First-principles data

| Crystal | Space group | System | Method | Remark | Result | expt. |
|---|---|---|---|---|---|---|
| Rb2IrH7 | C2/c, monoclinic | - | r2SCAN | - | Ir quadrupolar coupling magnitude 331 MHz; Ir NQR frequency ν_NQR (highest line) 168 MHz | - |
| delafossite copper scandium oxide | R-3m, rhombohedral | - | GW (G₀W₀@r2SCAN) | - | theoretical Eg (direct) 3.91 eV; quasiparticle weight at the valence band maximum 0.68; quasiparticle weight at the conduction band minimum 0.78; theoretical Eg^SOC 3.82 eV; theoretical direct gap Eg,dir with spin-orbit coupling included 3.89 eV | optical gap 3.88 eV (3-layer polytype, powder, UV-vis absorption spectra) |
| Ag3IrCl8 | C222, orthorhombic | 193Ir nuclear gamma resonance (NGR) spectrum | r2SCAN+rVV10 | - | quadrupole splitting ΔEQ of Ir -1.00 mm/s; EFG tensor eigenvalue Vzz for Ir -6.47 ×10²¹ V/m²; η of the EFG at Ir 0.02 | - |
| Rb2NaCrI6 | C2/m | - | r2SCAN+U+rVV10 | - | hole effective mass along the b axis 0.98 m₀; hole mass 13° off the a-axis 1.0 m₀; mh* (13° from c*) 6.7 m₀ | - |
| FeH2I5 | P2_1/m, monoclinic | - | r2SCAN+U+rVV10 | - | modulus of the Fe atomic spin moment with SO coupling 3.76 Bohr magnetons | - |
| ZnWN2 | P63/mmc | N vacancy | HSE06 | - | (1+/0) CTL above the VBM 0.32 eV; (1+/0) CTL below the CBM 0.64 eV; (0/1-) CTL above the VBM 0.45 eV; (0/1-) CTL below the CBM 0.51 eV; (1-/2-) CTL above the VBM 0.91 eV; (1-/2-) CTL below the CBM 0.05 eV | - |
| hexagonal antiperovskite Ba3SbN | P6_3/mmc, hexagonal | substitutional La impurity at the Ba site (LaBa), optimal growth conditions for forming the defect | r2SCAN+rVV10 with HSE06 band edges | further charges may be stable | formation energy at the VBM for charge state +1 -0.80 eV; formation energy at the VBM for charge state 0 0.62 eV | - |
| Ba2CuSi2O7 | P-42_1m, tetragonal | inner-shell 2p electrons of Cu atoms, reference: copper, in space group 225 | r2SCAN | Divalent Cu's line probably comes out about 2 eV too low, so even the shift's sign may be wrong | BE relative to the VBM 930.34 eV; core-level binding energy shift -2.36 eV; screening contribution to the core-level shift -1.21 eV | - |
| V3MoRh2 | Cmmm, orthorhombic | - | r2SCAN | - | magnon stiffness constant D 947 meV Å²; magnetic exchange stiffness (Aex) 13 pJ/m | - |
| SrCa2Cu | P4/mmm, tetragonal | - | r2SCAN | - | ρ × λ (worst axis) 57.7 ×10⁻¹⁶ Ω m² | - |
| VNi5Pt6 | Cmmm, orthorhombic | - | r2SCAN+SOC | - | magnetocrystalline anisotropy constant 1.46 MJ/m³; MCA energy 0.24 meV per magnetic atom; magnetic anisotropy field HK 11 T; hardness parameter κ 4.11; theoretical limit of the magnetic energy product (BH)_max 22 kJ/m³ | - |
| Li4AlRuO6 | C2, monoclinic | - | r2SCAN+SOC | - | orbital moment μL of Ru for spins parallel to [0.30 −0.01 1] -0.015 Bohr magnetons; orbital moment μL of Ru for spins parallel to [0.28 1 0.05] -0.009 Bohr magnetons | - |
| silicon (Si) | - | Pt-Bi pair (PtSi–BiSi) | HSE06 | - | pairing energy (positive = bound) for Fermi level at the conduction band minimum 0.70 eV | - |
| Rb6I5 | C2/m, monoclinic | - | r2SCAN+rVV10 | - | density-of-states mass of conduction electrons 2.7 m₀; effective density of states in the conduction band at 300 K 1.1e+20 cm⁻³; spacing of the two lowest conduction bands in the spin channel of the CBM 0.76 eV; hole effective mass 3.3 m₀; DOS effective mass m*_DOS (holes) 3.3 m₀; effective density of states for holes at T = 300 K 1.5e+20 cm⁻³ | - |
| Nb4FeNi | P4/mcc, tetragonal | - | r2SCAN+SOC | - | magnetocrystalline anisotropy constant -1.25 MJ/m³; MCA energy -0.74 meV per magnetic atom | - |
| TlCeAuSe3 | Cmcm | 197Au Mössbauer spectrum | r2SCAN+rVV10 | - | quadrupole splitting ΔEQ of Au -1.22 mm/s; EFG tensor eigenvalue Vzz for Au -11.4 ×10²¹ V/m²; η of the EFG at Au 0.16 | - |
| HgCdSe2 | P3m1, trigonal | - | HSE06+SOC | - | thermoelectric power of the undoped crystal at 300 K with density-of-states scattering -771 uV/K; thermoelectric power of the undoped crystal at 600 K with density-of-states scattering -365 uV/K; thermoelectric power of the undoped crystal at 900 K with density-of-states scattering -234 uV/K | - |
| BaNi(SO4)2 | C2/m, monoclinic | T/K = 300 | r2SCAN+U | - | phonon thermal conductivity (κph) 1.8 W/(m K); kL (no isotope scattering) 1.9 W/(m K); lattice contribution to the thermal conductivity with 100 nm grains 1.6 W/(m K); lattice thermal diffusivity αL 0.92 mm²/s; heat-capacity-weighted phonon–phonon linewidth in per cent of frequency 3.7 | - |
| AgInTe2 | I-42d | interstitial In | r2SCAN+rVV10 with HSE06 band edges | - | (3+/1+) CTL above the VBM 0.34 eV; (3+/1+) CTL below the CBM 0.65 eV | - |
| HgIn4Br4 | C2/m, monoclinic | - | r2SCAN+rVV10 shifted to the HSE06 gap | - | direct-transition absorption coefficient α(589 nm) 15 per μm; limiting efficiency of a 0.5-micrometre-thick solar cell based on the direct absorption spectrum 29.0 % | - |
| AuGeAs | C2 | - | r2SCAN | - | one-dimensional r.m.s. amplitude of vibration of gold atoms at 0 K 0.032 Å; one-dimensional r.m.s. amplitude of vibration of germanium atoms at 0 K 0.040 Å; one-dimensional r.m.s. amplitude of vibration of arsenic atoms at 0 K 0.039 Å | - |
| SiO2(100) (P4_12_12)/monoclinic BiSe2(100) heterointerface | - | - | r2SCAN+rVV10 with HSE06 band edges | - | VBO (film relative to the substrate) -2.95 eV; CBO (film relative to the substrate) 3.91 eV | - |
| Cs2CeFe2O6 | R-3m, rhombohedral | - | r2SCAN+SOC | - | orbital moment μL of Ce for spins parallel to [0.13 0.26 1] -0.015 Bohr magnetons; orbital moment μL of Fe for spins parallel to [0.13 0.26 1] 0.018 Bohr magnetons; orbital moment μL of Fe for spins parallel to [0.50 1 −0.02] 0.014 Bohr magnetons | - |
| Cs2BaCo2O6 | C2/m, monoclinic | - | r2SCAN+U shifted to the HSE06 gap | - | photon energy at which the direct absorption coefficient reaches 10 μm⁻¹ 3.93 eV | - |
| Ba4Pd2Au | I-42d, tetragonal | - | r2SCAN | - | EFG tensor eigenvalue Vzz for Au -12.7 ×10²¹ V/m²; η of the EFG at Au 0.00; Au quadrupolar coupling magnitude 167 MHz; Au NQR frequency ν_NQR (highest line) 83.7 MHz | - |
| KNa2HgF8 | P2/m | - | r2SCAN | - | modulus of the Hg atomic spin moment with SO coupling 0.58 Bohr magnetons | - |
| Y4Hf3O12 | P-1, triclinic | substitutional Nb impurity at the Hf site (NbHf), 2i Wyckoff site with reduced coordinates (0.49, 0.99, 0.75) | r2SCAN with HSE06 band edges | - | (1+/0) CTL above the VBM 4.21 eV; (1+/0) CTL below the CBM 1.91 eV; (0/1-) CTL above the VBM 5.00 eV; (0/1-) CTL below the CBM 1.12 eV; (1-/2-) CTL above the VBM 5.34 eV; (1-/2-) CTL below the CBM 0.77 eV | - |
| V2O3(SeO3)2 | P2_1/c, monoclinic | substitutional Mn impurity at the vanadium site (Mn_V), lattice site 4e (0.04, 0.17, 0.43), growth environment where the defect forms most readily | r2SCAN+rVV10 with HSE06 band edges | further charges may be stable | formation energy at the VBM for charge state +1 0.98 eV; formation energy at the VBM for charge state 0 2.01 eV; formation energy at the VBM for charge state -1 3.91 eV | - |
| Fe2Pd3Pt | Cmcm | - | r2SCAN | - | EFG tensor eigenvalue Vzz for Pt 2.05 ×10²¹ V/m²; η of the EFG at Pt 0.28 | - |
| Au2Zn | Immm, orthorhombic | - | r2SCAN | - | EFG tensor eigenvalue Vzz for Au 7.31 ×10²¹ V/m²; η of the EFG at Au 0.24; Au quadrupolar coupling magnitude 96.7 MHz; Au NQR frequency ν_NQR (highest line) 48.8 MHz | - |
| CuGa3As2Se2 | P-4m2, tetragonal | As vacancy (VAs) | HSE06 | further charges may be stable | (1+/1-) CTL above the VBM 0.45 eV; (1+/1-) CTL below the CBM 0.52 eV | - |
| SrAuIn5 | P4/mmm, tetragonal | - | r2SCAN | - | EFG tensor eigenvalue Vzz for Au 1.70 ×10²¹ V/m²; η of the EFG at Au 0.00 | - |